Computed values

## Cd2 Hg2 S1 Se2 Te1 in C2, No. 5
N12 results
volume: 29.4 Å³/atom

## distrontium germanide in Fm3̄m, No. 225, uniaxial strain ε = -1% along [111]
PBEsol results
energy relative to the unstrained cell: 0.398 meV/atom
uniaxial stress, positive in tension: -0.356 GPa

## In2GaAl2N5 in I-4m2
LDA results
remark: doubtful: it includes the strain energy of another functional's geometry
energy of formation: -0.89 eV/atom

## Hf2TiRh3 in P4/mmm
r²SCAN results
volume: 16.3 Å³/atom

## Ba1 N2 Zr1 in I4̄2d, No. 122
mBEEF results
hole mass (harmonic mean over directions): 0.844 m_e

## Y3BiO4Se2 in Amm2
DD-PBE0 results
calculated band gap: 2.65 eV

## Br1 Cs1 H1 O1 Rb1 in Cm, No. 8
r²SCAN results
volume: 29.2 Å³/atom

## Ga2TaAsO8 in Cmmm, -2.4% biaxial strain in the (010) plane
HSE06 results
calculated smallest direct gap: 3.468 eV
energy relative to the unstrained cell: 25.41 meV/atom
mean in-plane stress, positive in tension: -17.47 GPa

## Ca2Au2AsP in C2/m
r²SCAN results
bulk modulus: 73 GPa

## Co1 Zr3 in Cmcm, No. 63
r²SCAN results
volume: 19.8 Å³/atom
observed: volume 19.83 Å³/atom (diffraction)

## Ba2 Cd1 F2 Se2 in P4̄m2, No. 115
PBEsol results
lowest optical phonon at the zone centre (negative if imaginary): 60.84 cm⁻¹
mean electronic relative permittivity: 5.043
long-wavelength refractive index (mean over directions): 2.246
birefringence (extraordinary less ordinary index): -0.222

## Ba1 La2 O6 Ti1 in R3, No. 146
r²SCAN results
elastic Debye temperature: 320.6 K

## As3 Ga3 In1 N1 in Pm, No. 6, +1% biaxial strain parallel to (010)
r²SCAN results
density of states within about 0.2 eV of the Fermi level: 0.037 states/eV per atom
energy relative to the unstrained cell: 2.328 meV/atom
mean in-plane stress, positive in tension: 1.763 GPa

## Hg2 Pb4 Se5 Te1 in P3̄m1, No. 164
LDA results
density of states within about 0.4 eV of the Fermi level: 0.237 states/eV per atom

## Hg3 Mg1 Te4 in P4̄3m, No. 215
optB86b-vdW results
calculated band gap: 0.00 eV

## As1 Ga2 In2 Sb3 in P3m1, No. 156, -3% biaxial strain parallel to (0001)
PBEsol results
volume: 28.7 Å³/atom